SnSTe [I212121] by r²SCAN => lowest ω_opt(Γ) (< 0 if imaginary) 18.01 1/cm
AgGaSe2O8 [C2/m], -2% biaxial strain in the (001) plane by r2SCAN+D3(BJ)-ATM => lowest ω_opt(Γ) (< 0 if imaginary) 53.89 1/cm, average electronic part of the relative permittivity 3.333, n∞ (orientational average) 1.826
zinc-blende AlP [F-43m], +3.6% uniaxial strain along [111] by r²SCAN => lowest ω_opt(Γ) (< 0 if imaginary) 416.6 1/cm, average electronic part of the relative permittivity 7.384, n∞ (orientational average) 2.717, optical anisotropy Δn (ne − no) 0.052; vs lab value: unstrained AlP (F-43m): electronic permittivity = 7.54; unstrained AlP (zincblende, F-43m): refractive index = 3 (300 K)
Ca2FeO3 [Immm] by PET-OMat-S (machine-learned potential) => lowest ω_opt(Γ) (< 0 if imaginary) 97.39 1/cm
SrAlAuS3 [Cmcm] by r²SCAN => lowest ω_opt(Γ) (< 0 if imaginary) -91.14 1/cm
NaMgBN₂ [#119], uniaxially strained by -2.25% along [001] by r²SCAN => lowest ω_opt(Γ) (< 0 if imaginary) 173.9 1/cm, average electronic part of the relative permittivity 2.919, n∞ (orientational average) 1.708, optical anisotropy Δn (ne − no) 0.203
Sr₂MgBN₃ [#123] by r²SCAN => lowest ω_opt(Γ) (< 0 if imaginary) -209.5 1/cm
Mo3WN4 [P-6m2], +1.6% uniaxial strain along [11-20] by PBEsol => lowest ω_opt(Γ) (< 0 if imaginary) 120.5 1/cm
LaScPtSi₂ [#119] by PBEsol => lowest ω_opt(Γ) (< 0 if imaginary) 101.1 1/cm, ab-plane electron-phonon resistivity at 300 K 32.20 μΩ cm, 300 K lattice-scattering resistivity along c 36.61 μΩ cm, electron-phonon interaction constant lambda 0.160, electron mean free path at 300 K 12.11 nm
Ta₂Se [#129], uniaxially strained by -1.6% along [110] by HSE06+D3(BJ) => lowest ω_opt(Γ) (< 0 if imaginary) 69.58 1/cm
CSi3 [P-3m1] by LDA => lowest ω_opt(Γ) (< 0 if imaginary) 97.12 1/cm
SrCaO₂ [#123], lattice fixed to that of CaCdO₂ by HSE06 => lowest ω_opt(Γ) (< 0 if imaginary) 146.1 1/cm